First-principles data

Task: estimate the PET-OMat-S (machine-learned potential) result for TaSb$_{2}$VO$_{10}$ (No. 38).
Answer: atomic volume 16.4 Å^3/atom

Task: estimate the DFT-PBE result for IrPt2 (Immm) (+3% biaxial strain in the (001) plane, other dimensions held).
Answer: mean Fermi speed 3.263 10⁵ m/s, strain energy 47.94 meV/atom and mean in-plane stress σ$_{∥}$ (positive = tensile) 15.76 GPa

Task: estimate the MACE-MPA-0 (machine-learned potential) result for CoAg2Cu2 (R3m).
Answer: minimum optical phonon frequency ω$_{min}$ at the Γ point (imaginary modes negative) 48.11 cm^-1

Q: What does SevenNet-0 (machine-learned potential) give for kesterite CZTS (-2.25% [001] uniaxial strain)?
A: The atomic volume is 20.3 Å^3/atom.
Measurements on unstrained Cu2ZnSnS4 (I-4) find a volume of 20.02 Å³/atom (293 K, diffraction).

Q: What does DFT-PBE give for lanthanum yttrium oxide (No. 156) (ε$_{biax}$ = +1.2% in the (0001) plane)?
A: The m$_{e}$* is 1.02 mₑ.

Task: estimate the MACE-MPA-0+D3(BJ) (machine-learned potential) result for Ba$_{2}$TiSnO$_{6}$ (No. 123).
Answer: enthalpy of formation -2.88 eV per atom

Task: estimate the DFT-PBEsol result for H$_{4}$NF (No. 186) (ε$_{biax}$ = -1% in the (0001) plane) (remark: doubtful).
Answer: harmonic average of the effective mass of holes over crystal directions 5.656 mₑ

Q: What does r2SCAN+rVV10 give for In$_{3}$GaTe$_{2}$Se$_{2}$ (No. 156)?
A: The harmonic average of the effective mass of holes over crystal directions is 0.203 mₑ.

Q: What does DFT-PBE give for L12 ScPd3 (Pm-3m)?
A: The elastic tensor component C$_{44}$ is 83.06 GPa, the ν (Hill average) is 0.314, the v$_{L}$ (polycrystal) is 4.917 km s⁻¹, the aggregate shear-wave velocity V$_{S}$ is 2.560 km s⁻¹ and the Debye characteristic temperature from elastic data is 337.7 K.

Task: estimate the optB88-vdW result for In$_{4}$SeS$_{3}$ (No. 164) (P$\bar{3}$m1-type order, 0% pairs of dissimilar atoms) (remark: doubtful: it includes the strain energy of another functional's geometry).
Answer: energy difference ΔE with respect to the P3m1 ordered configuration -0.237 meV/atom

Q: What does DFT (LDA) give for NaMgP (P63mc) (+0.75% biaxial strain in the (0001) plane)?
A: The lattice parameter a is 4.276 Å, the c is 9.005 Å, the crystal density is 1.823 g/cm³, the avg. NN distance r$_{NN}$ is 2.619 Å, the shortest Mg–neighbor distance in the first coordination shell is 2.497 Å and the longest Mg–neighbour distance in the first coordination sphere is 2.497 Å.

Task: estimate the DFT-PBE result for Au$_{2}$PdIn (No. 156) (remark: doubtful).
Answer: mean Fermi speed 7.604 10⁵ m/s